{"formula": "ordered ZnTe₀.₂₅Se₀.₇₅", "sg": "P-43m, #215", "xc": "r2SCAN+rVV10", "magnetic moment per atom [μB/atom]": 0.00}
{"formula": "NaTaO₃", "sg": "R-3c, #167", "xc": "B3LYP", "remark": "without LO-TO splitting", "highest Γ-point phonon frequency [cm^-1]": 947}
{"formula": "Sc₄Mg₃Co", "sg": "P4/mmm, #123", "xc": "DFT (r2SCAN)", "calculated density [g/cm3]": 3.01, "formation energy with respect to competing phases [meV atom⁻¹]": 14, "E_coh per atom [eV per atom]": 3.37, "DOS at EF [per eV per atom]": 0.57}
{"formula": "Bi₂(SeO₃)₂(SeO₄)", "sg": "C2/c, #15", "xc": "r2SCAN+rVV10", "ΔHf [eV per atom]": -1.06}
{"formula": "MgAlSi", "sg": "Pnma, #62", "xc": "DFT (r2SCAN)", "ΔHf [eV per atom]": -0.03}
{"formula": "Sr5Cr5O14", "sg": "R-3m", "case": "(01-18) surface", "xc": "DFT (r2SCAN)", "E_vac − EF [eV]": 3.17}
{"formula": "MnSeO₃", "sg": "Pnma, #62", "xc": "r2SCAN+U", "bulk modulus B [GPa]": 88}
{"formula": "baddeleyite-type NbON", "sg": "P2₁/c, #14", "measured": "volume = 10.65 Å³/atom (diffraction)", "xc": "r2SCAN+rVV10", "volume [Å³ per atom]": 10.7}
{"formula": "CaLaMgTaO₆", "sg": "Pc, #7", "xc": "r2SCANh", "theoretical bandgap [eV]": 5.67}
{"formula": "Rb2LiNbSe4", "sg": "Fddd", "xc": "an independent-particle absorption spectrum (r2SCAN+rVV10, shifted to HSE06's gap)", "theoretical blueshift of the optical absorption onset from the electronic band gap [eV]": 0.18, "double refraction for 589 nm light": 0.140, "n(589 nm)": 2.38}
{"formula": "Cu₂NiSiO₅", "sg": "C2/m, #12", "xc": "r2SCAN+U", "ΔHf [eV per atom]": -1.65}
{"formula": "pyrochlore Y₂Ge₂O₇", "xc": "hybrid DFT (HSE06)", "largest principal value of the lattice thermal conductivity tensor at 300 K (HSE06, phonon BTE) [W m-1 K-1]": 6.39}
{"formula": "Mo3CoB3", "sg": "Cmcm", "xc": "DFT (r2SCAN)", "calculated density [g/cm3]": 8.84, "formation energy with respect to competing phases [meV atom⁻¹]": -5, "E_coh per atom [eV per atom]": 6.23, "DOS at EF [per eV per atom]": 0.46}
{"formula": "stibnite (Sb2S3)", "sg": "Pnma", "measured": "formation enthalpy = -36 kcal/mol (298 K)", "xc": "r2SCAN+rVV10", "ΔHf [eV per atom]": -0.29}
{"formula": "MgCdSn₂P₄", "sg": "I-4, #82", "xc": "r2SCAN+rVV10", "volume [Å³ per atom]": 25.0}
{"formula": "Zr₃GaN", "sg": "Cmcm, #63", "xc": "anisotropic Eliashberg theory in r2SCAN", "anisotropic Eliashberg Tc with the r2SCAN functional (incl. SOC correction, if any) [K]": 0.4}
{"formula": "Sr₃Sn₂O₇", "sg": "Cmcm, #63", "xc": "hybrid DFT (HSE06)", "theoretical direct band gap [eV]": 4.21}
{"formula": "Cd₂MnTe₃", "sg": "P3m1, #156", "xc": "r2SCAN+rVV10", "ΔHf [eV per atom]": -0.52}
{"formula": "Ni₃PdSi₄(016) surface", "sg": "P2₁/m, #11", "case": "nonmagnetic calculation", "xc": "DFT (r2SCAN)", "E_vac − EF [eV]": 4.69}
{"formula": "Ca5Ga2As6", "sg": "Pbam", "case": "(010) surface", "xc": "r2SCAN+rVV10", "surface energy per unit area [J m⁻²]": 0.97}
{"formula": "Ge₃As₂O₉", "sg": "P6₃/m, #176", "xc": "BSE on r2SCAN", "X-ray linear dichroism (XLD) at the oxygen K edge [Mb]": 1.50, "BSE core-exciton binding energy of the first O K-edge peak [eV]": 0.8}
{"formula": "Na₂ZnSnO₄", "sg": "P2/m, #10", "xc": "DFT (r2SCAN)", "bulk modulus B [GPa]": 111}
{"formula": "Fe2Al", "sg": "P-3m1", "xc": "DFT (r2SCAN)", "maximum on-site magnetic moment [μ_B]": 2.55, "magnetisation μ0M [T]": 1.51, "magnitude of the spin polarization at the Fermi level [%]": 16, "energy change from FM to the most stable non-FM ordering [meV per magnetic atom]": 111}
{"formula": "Pd₁₃B₂", "sg": "P-1, #2", "xc": "DFT (r2SCAN)", "volume [Å³ per atom]": 14.1}
{"formula": "BaSbO₂Cl", "sg": "Cmcm, #63", "xc": "DFT (r2SCAN)", "shear modulus G [GPa]": 23, "elastic modulus (E) [GPa]": 60}
{"formula": "Pt₂AgCd₄", "sg": "R-3m, #166", "xc": "DFT (r2SCAN)", "volume [Å³ per atom]": 19.3}
{"formula": "Nb₃ZnC", "sg": "Cmcm, #63", "xc": "DFT (r2SCAN)", "ρph(300 K) along the most conductive axis [μΩ-cm]": 34.47}
{"formula": "Ca₃AlGe₃", "sg": "Imm2, #44", "case": "spin-orbit: if heavy", "xc": "DFT (r2SCAN)", "r2SCAN square-wire resistivity ρ (w = 8 nm, T = 300 K, any SOC correction included) [μΩ-cm]": 64.3}
{"formula": "NbCuSi2", "sg": "P4/nmm", "case": "(102) surface", "xc": "DFT (r2SCAN)", "E_vac − EF [eV]": 4.54}
{"formula": "ordered Hf₀.₅Zr₀.₅(11-23) surface", "sg": "P-6m2, #187", "xc": "DFT (r2SCAN)", "E_vac − EF [eV]": 3.57}
{"formula": "cubic perovskite BaZrO₃", "xc": "B3LYP", "magnetic moment per atom [μB/atom]": 0.00}
{"formula": "TlPt₂S₃", "sg": "P-3m1, #164", "case": "temperature: 300", "xc": "Boltzmann equation in the hybrid HSE06+D3", "remark": "relaxed again to a c axis 11% shorter than its try's", "average κL at 300 K (HSE06, BTE) [W m-1 K-1]": 3.21, "lattice thermal conductivity along the least conductive direction at 300 K (BTE, HSE06) [W m-1 K-1]": 0.98, "highest-to-lowest directional ratio of lattice thermal conductivity κl at 300 K obtained by solving the BTE with HSE06": 4.39, "mean frequency-normalised phonon linewidth at 300 K from HSE06 Boltzmann transport [%]": 0.94, "coherence fraction κC/κL at 300 K (HSE06, BTE) [%]": 4.91}